{"compound": "Ca3SrBa4", "space_group": "Pmn21", "method": "r²SCAN", "m(Sr) [Bohr magnetons]": -0.03}
{"compound": "SnLa2O2Se3", "space_group": "Pnma", "method": "r²SCAN", "a-axis hole effective mass [mₑ]": 1.4, "effective hole mass along the crystallographic c axis [mₑ]": 1.4, "hole effective mass along b [mₑ]": 1.4}
{"compound": "Bi7O5F11", "space_group": "C2", "method": "r²SCAN", "⟨V_Bader⟩(Bi) [Å3]": 17.9, "⟨V_Bader⟩(O) [Å3]": 12.6, "⟨V_Bader⟩(F) [Å3]": 14.0}
{"compound": "K3CeAc2O6", "space_group": "C2/m", "method": "r²SCAN+U", "m(Ce) [Bohr magnetons]": 0.93}
{"compound": "Y2Pt3AuSn4", "space_group": "P-4m2", "method": "r²SCAN", "nearest-neighbour bond length d(Pt–Sn) [Å]": 2.56, "nearest-neighbour bond length d(Au–Sn) [Å]": 2.69, "nearest-neighbour bond length d(Y–Sn) [Å]": 3.36}
{"compound": "La2Ni12P7", "space_group": "P-6", "method": "r²SCAN", "ħω_p [eV]": 2.08, "rms Fermi velocity ⟨v_F²⟩^(1/2) [×10⁵ m/s]": 2.27, "product of electrical resistivity ρ and carrier mean free path λ [×10⁻¹⁶ Ω m²]": 28.0, "ωp,min [eV]": 1.40, "maximum plasma energy ħω_p [eV]": 3.00, "ρ × λ (best axis) [×10⁻¹⁶ Ω m²]": 13.9}
{"compound": "AlAu2Cu3", "space_group": "Cmmm", "method": "r²SCAN", "D(EF) with spin-orbit interaction [per eV per atom]": 0.29}
{"compound": "IrNaKBr6", "space_group": "P312", "method": "r²SCAN", "average spin moment per Ir atom including induced moments [Bohr magnetons]": 0.99}
{"compound": "Ni5Ga2Si", "space_group": "I4/mmm", "method": "r²SCAN", "C_abs/V of a small sphere in water (400–700 nm) [μm²/μm³]": 21, "C_abs/V of a small sphere in water (700–1350 nm) [μm²/μm³]": 4.1}
{"compound": "GaZnNi14", "space_group": "Amm2", "method": "r²SCAN", "electric field gradient Vzz at Zn [×10²¹ V/m²]": 2.88, "Zn quadrupolar asymmetry parameter ηQ": 0.38, "unsigned quadrupole coupling constant (QCC) of Zn [MHz]": 8.49, "highest ν_NQR(Zn) [MHz]": 2.48, "electric field gradient Vzz at Ga [×10²¹ V/m²]": 3.09, "Ga quadrupolar asymmetry parameter ηQ": 0.40}
{"compound": "Pt2RhCoLa8", "space_group": "P2/m", "method": "r²SCAN", "N_5d(EF) of La in states/(eV·La atom)": 0.77, "N_4f(EF) of La in states/(eV·La atom)": 0.075, "N_3d(EF) of Co in states/(eV·Co atom)": 0.24, "N_4d(EF) of Rh in states/(eV·Rh atom)": 0.12, "N_5d(EF) of Pt in states/(eV·Pt atom)": 0.079}
{"compound": "FeTiNbO6", "space_group": "P42nm", "method": "HSE", "computed minimum vertical gap between the valence and conduction bands [eV]": 3.36}
{"compound": "ZnPtZr", "space_group": "Cmcm", "method": "r²SCAN", "⟨V_Bader⟩(Zr) [Å3]": 13.6, "⟨V_Bader⟩(Pt) [Å3]": 24.3, "⟨V_Bader⟩(Zn) [Å3]": 14.3}
{"compound": "NpAlO3", "space_group": "R-3c", "method": "r²SCAN shifted to the HSE06 gap", "refractive index at 589 nm (E ⊥ c)": 2.21, "refractive index for 589 nm light polarised parallel to the c-axis": 2.19}
{"compound": "silver bismuth sulphide (AgBiS2)", "space_group": "R-3m", "method": "r²SCAN", "single-crystal elastic constant C11 [GPa]": 109, "single-crystal elastic constant C12 [GPa]": 56.6, "single-crystal elastic constant C13 [GPa]": 51.7, "single-crystal elastic constant C33 [GPa]": 81.2, "single-crystal elastic constant C44 [GPa]": 12.3, "single-crystal elastic constant C14 [GPa]": -1.3}
{"compound": "K2TcCl6", "space_group": "Fm-3m", "method": "r²SCAN+rVV10", "largest local spin moment inside an integration sphere [Bohr magnetons]": 2.06}
{"compound": "ZnFeCr2N", "space_group": "P4/mmm", "method": "r²SCAN", "R(450 nm) [%]": 45, "R(550 nm) [%]": 47, "R(633 nm) [%]": 52, "R(650 nm) [%]": 54}
{"compound": "C3H2N6O2", "space_group": "P212121", "method": "r²SCAN+rVV10", "⟨V_Bader⟩(C) [Å3]": 7.3, "⟨V_Bader⟩(H) [Å3]": 5.0, "⟨V_Bader⟩(O) [Å3]": 15.9, "⟨V_Bader⟩(N) [Å3]": 12.7}
{"compound": "AcSbBr6", "space_group": "C2/m", "method": "r²SCAN+rVV10", "computed band-gap energy [eV]": 2.82}
{"compound": "IrFeMg2P2", "space_group": "Ibam", "method": "r²SCAN", "net spin moment [μB per atom]": 0.00}
{"compound": "CuPd6Cr", "space_group": "P4/mmm", "method": "r²SCAN", "largest local spin moment inside an integration sphere [Bohr magnetons]": 3.31}
{"compound": "AuEuSrSb", "space_group": "F-43m", "system": "121Sb Mössbauer effect", "method": "r²SCAN+rVV10", "antimony isomer shift referenced to InSb [mm/s]": 0.87, "quadrupole coupling eQV_zz at the Sb site [mm/s]": 0.00}
{"compound": "KPb2TiBr8", "space_group": "P-1", "method": "HSE", "computed minimum vertical gap between the valence and conduction bands [eV]": 2.51, "computed SOC-corrected band gap [eV]": 2.45}
{"compound": "CdGeBi2", "space_group": "I-42d", "method": "HSE", "computed SOC-corrected band gap [eV]": 0.00}
{"compound": "Pb5Te4Se", "space_group": "I4/mmm", "method": "r²SCAN+rVV10", "atomic volume [Å³ per atom]": 33.2}
{"compound": "barium yttrium niobate (Ba2YNbO6)", "space_group": "I4/m", "method": "r²SCAN", "2p-projected electron count per O site in the occupied bands": 5.1, "occupied O 2p band centre relative to the VBM [eV]": -1.59}
{"compound": "C18H16N2S3", "space_group": "C2/c", "method": "r²SCAN+rVV10", "3p-projected electron count per S site in the occupied bands": 3.9, "occupied S 3p band centre relative to the VBM [eV]": -2.94}
{"compound": "AlCr3Nb2", "space_group": "R-3m", "method": "r²SCAN", "average net Bader charge per Nb atom [e]": 0.61, "average net Bader charge per Cr atom [e]": -0.75, "average net Bader charge per Al atom [e]": 1.02}
{"compound": "RuO2", "space_group": "P42/mnm", "method": "r²SCAN", "B0 [GPa]": 265, "observed": "bulk modulus = 270 GPa (rutile, K' assumed 4)"}
{"compound": "C26H36N2O2", "space_group": "P-1", "method": "r²SCAN+rVV10", "2p-projected electron count per C site in the occupied bands": 2.8, "occupied C 2p band centre relative to the VBM [eV]": -5.04, "1s-projected electron count per H site in the occupied bands": 0.7, "occupied H 1s band centre relative to the VBM [eV]": -5.38, "2p-projected electron count per O site in the occupied bands": 4.6, "occupied O 2p band centre relative to the VBM [eV]": -4.80}
{"compound": "Ag2MgSrGe", "space_group": "Imm2", "method": "r²SCAN", "ε2 at 0.5 eV excluding the intraband (Drude) term": 21, "ε2 at 0.75 eV excluding the intraband (Drude) term": 17, "ε2 at 1 eV excluding the intraband (Drude) term": 13, "ε2 at 1.25 eV excluding the intraband (Drude) term": 19, "ε2 at 1.5 eV excluding the intraband (Drude) term": 17, "ε2 at 2 eV excluding the intraband (Drude) term": 14}
{"compound": "BiScO3", "space_group": "R3m", "method": "r²SCAN", "atomic volume [Å³ per atom]": 14.7, "observed": "BiScO3 (C2): volume = 13.73 Å³/atom (diffraction)"}